DFT results

Crystal & Symmetry & System & Method & Result & measured \\
\hline
ScCuOS & Pmm2 & - & MACE-MPA-0 (machine-learned potential) & compression modulus 93 GPa & - \\
Zn3SeTe2 & I-4m2 & - & PBEsol & formation energy from the elements -0.47 eV atom⁻¹ & - \\
TiSnSi2O8 & Pmmm & - & SevenNet-0 (machine-learned potential) & formation energy from the elements -2.39 eV atom⁻¹ & - \\
iron(II) selenide (FeSe) & Pnma & - & rev-vdW-DF2 & mean atomic volume 14.0 Å³ per atom & FeSe (P4/nmm): volume = 19.66 Å³/atom (295 K, diffraction) \\
K6ZnS4 & P6_3mc & - & r2SCAN & formation energy from the elements -1.28 eV atom⁻¹ & - \\
wurtzite beryllium oxide & P6_3mc & +3% uniaxial strain along [11-20] & r2SCAN & calculated band gap 8.15 eV & unstrained BeO (P63mc): band gap = 10.5 eV (300 K, average over anisotropy) \\
calcium carbonate (CaCO3) & Pnma & +2% biaxial strain in the (010) plane & PBE+D3(BJ) & calculated smallest valence-to-conduction band gap at the same k-point 4.631 eV & - \\
WMoO6 & P4mm & - & PBE0@PBE & calculated smallest valence-to-conduction band gap at the same k-point 2.416 eV & - \\